Simulation summary

Formula; Symmetry; Case; Functional; Remark; Result; experimental value
K3BiO4; P-1; -; r2SCAN; -; cell volume per atom 18.9 Å³ per atom; volume = 18.71 Å³/atom (diffraction)
Ga2Se2S; Cc; -; r2SCAN; -; "square of the largest thickness-shear coupling factor k 2.0 %; largest effective e31 of a substrate-clamped film 0.27 C/m2; (e31,f²/ε)_max 0.72 GPa"; -
BaBi2F12; P-1; holes; r2SCAN + spin-orbit coupling; The holes are so heavy that they may hop rather than move in bands, which the calculation assumes; "S at carrier concentration 1e+18 cm⁻³ and T = 300 K 854 μV K⁻¹; S at carrier concentration 1e+19 cm⁻³ and T = 300 K 655 μV K⁻¹; S at carrier concentration 1e+20 cm⁻³ and T = 300 K 457 μV K⁻¹; S at carrier concentration 1e+21 cm⁻³ and T = 300 K 259 μV K⁻¹"; -
Ba3SrMg4F16; Cm; -; r2SCAN; -; "largest effective e31 of a substrate-clamped film 1.34 C/m2; (e31,f²/ε)_max 11.6 GPa"; -
defect chalcopyrite manganese gallium sulfide; -; -; r2SCAN; -; specific heat at constant volume at 298 K 0.483 J/g·K; -
Y6MoO12; R-3; -; r2SCAN; -; "wavenumber of the most intense Raman band 761 cm-1; percentage contribution of the strongest mode to the total integrated Raman intensity 47; absolute Raman efficiency of the dominant peak 630 ×10⁻⁹ per cm per sr; Raman scattering efficiency integrated over the whole spectrum 1300 ×10⁻⁹ per cm per sr; directionally averaged high-frequency permittivity 4.46"; -
AgZn2BO4; I-42m; -; r2SCAN; -; calculated E_gap 0.95 eV; -
Li2CaGeO4; I-42m; -; r2SCAN; -; "square of the largest thickness-shear coupling factor k 22.2 %; largest effective e31 of a substrate-clamped film 1.76 C/m2; (e31,f²/ε)_max 29.3 GPa"; -
2H-tungsten(IV) telluride; -; T = 300 K; r2SCAN+rVV10; -; "cubic-to-harmonic force ratio in percent at classical thermal displacements 13; four-phonon share of heat-carrying phonon scattering in per cent 4; wave-like tunneling share of κL in percent 0.00"; -
Dy3S2Cl5; Pnma; at 300 K; r2SCAN; -; "cubic-to-harmonic force ratio in percent at classical thermal displacements 17; four-phonon share of heat-carrying phonon scattering in per cent 14; wave-like tunneling share of κL in percent 28"; -
Pb2Fe(CN)6; P-3; -; r2SCAN+rVV10; without LO-TO splitting; top zone-centre optical mode 2166 cm-1; -
CaAg2S2; P-3m1; CB electrons; HSE06 + spin-orbit coupling; -; "maximum PF/τ at room temperature 1.9 ×10¹⁰ W/(m K² s); maximum PF/τ at 600 K 5.2 ×10¹⁰ W/(m K² s); maximum PF/τ at 900 K 9.3 ×10¹⁰ W/(m K² s)"; -
LaGa2Al2; I4/mmm; -; r2SCAN; -; "Drude plasma frequency 5.3 eV; RMS Fermi speed 0.71 ×10⁶ m/s; logarithmic moment ωln of the Eliashberg function 15 meV; root-mean-square phonon energy ħω_2 weighted by electron–phonon coupling 20 meV; λ⟨ω²⟩ 190 meV²; λ-weighted median phonon energy 14 meV"; -
Ca2N2F; C2/c; -; HSE06 + spin-orbit coupling; -; "intrinsic Seebeck coefficient along the least conductive principal axis at room temperature -1 μV K⁻¹; intrinsic Seebeck coefficient along the least conductive principal axis at 600 K -2 μV K⁻¹; intrinsic Seebeck coefficient along the least conductive principal axis at 900 K -2 μV K⁻¹"; -
Ba2LaNbO6; C2/m; -; r2SCAN; -; "wavenumber of the most intense Raman band 106 cm-1; percentage contribution of the strongest mode to the total integrated Raman intensity 20; absolute Raman efficiency of the dominant peak 120 ×10⁻⁹ per cm per sr; Raman scattering efficiency integrated over the whole spectrum 610 ×10⁻⁹ per cm per sr; directionally averaged high-frequency permittivity 4.49"; -
Li4Y3BiSe8; R-3m; -; r2SCAN; -; "upper limit of the phonon spectrum 309 cm-1; highest zone-centre LO frequency 308 cm-1; phonon band centre 138 cm-1; Debye characteristic temperature from the first moment of the phonon spectrum 265 K; widest phononic band gap 0 cm-1; zero-point vibrational energy 25.7 meV/atom"; -
CaTa2O6; C2/m; electrons; HSE06 + spin-orbit coupling; -; "maximum PF/τ at room temperature 14 ×10¹⁰ W/(m K² s); maximum PF/τ at 600 K 37 ×10¹⁰ W/(m K² s); maximum PF/τ at 900 K 46 ×10¹⁰ W/(m K² s)"; -
Ga2AlVO6; C2/c; T = 300 K; r2SCAN+U; -; "lattice contribution to the thermal conductivity 23 W/(m K); lattice thermal conductivity κl in the absence of isotopic disorder 24 W/(m K); phonon thermal conductivity κph in grains of size 100 nm 10 W/(m K); lattice component of thermal diffusivity 8.3 mm²/s; constant-volume volumetric heat capacity ρc_v 2.84 MJ/(m³ K); heat-capacity-weighted relative anharmonic linewidth (% of phonon frequency) 0.74"; -
Na4Al3Ge3O12Cl sodalite; -; -; r2SCAN; -; "αe 2.67; polaron binding energy for electrons 151 meV; electron polaron effective mass 0.82 m_0; average energy of the polar longitudinal-optic modes 54 meV"; -
K2Cd2O3; P21/c; p-type carriers; r2SCAN + spin-orbit coupling; The undoped crystal's own electrons and holes change the coefficient by 10 μV/K or more up to 10¹⁸ per cm³ at 900 K, and the second set's often at heavier doping and lower temperature too. Those values hang on the gap, and on giving electrons and holes the same relaxation time. r2SCAN usually makes a gap too narrow. HSE06 gives these bands a gap of 1.93 eV; "S at carrier concentration 1e+18 cm⁻³ and T = 900 K 442 μV K⁻¹; S at carrier concentration 1e+19 cm⁻³ and T = 900 K 592 μV K⁻¹; S at carrier concentration 1e+20 cm⁻³ and T = 900 K 399 μV K⁻¹; S at carrier concentration 1e+21 cm⁻³ and T = 900 K 210 μV K⁻¹"; -
orthorhombic antiperovskite Ca3GeO; Pnma; p-type carriers; HSE06 + spin-orbit coupling; -; "S at carrier concentration 1e+18 cm⁻³ and T = 900 K 331 μV K⁻¹; S at carrier concentration 1e+19 cm⁻³ and T = 900 K 356 μV K⁻¹; S at carrier concentration 1e+20 cm⁻³ and T = 900 K 190 μV K⁻¹; S at carrier concentration 1e+21 cm⁻³ and T = 900 K 76 μV K⁻¹"; -
calcium ferrite-type strontium indium oxide; -; T = 600 K; r2SCAN; -; "cubic-to-harmonic force ratio in percent at classical thermal displacements 23; four-phonon share of heat-carrying phonon scattering in per cent 8; wave-like tunneling share of κL in percent 17"; -
layered perovskite NaLaTiO4; -; -; r2SCAN; -; "energy above the hull (EAH) 2 meV/atom; cohesive energy 6.25 eV/atom; theoretical density 4.91 g/cm³"; -
K2NiF4-type SrLaCoO4; I4mm; T = 300 K; r2SCAN+U; -; "median phonon MFP for thermal transport 44 nm; median vg of heat-carrying phonons 3.4 km s⁻¹; median lifetime of heat-carrying phonons 9.8 ps"; -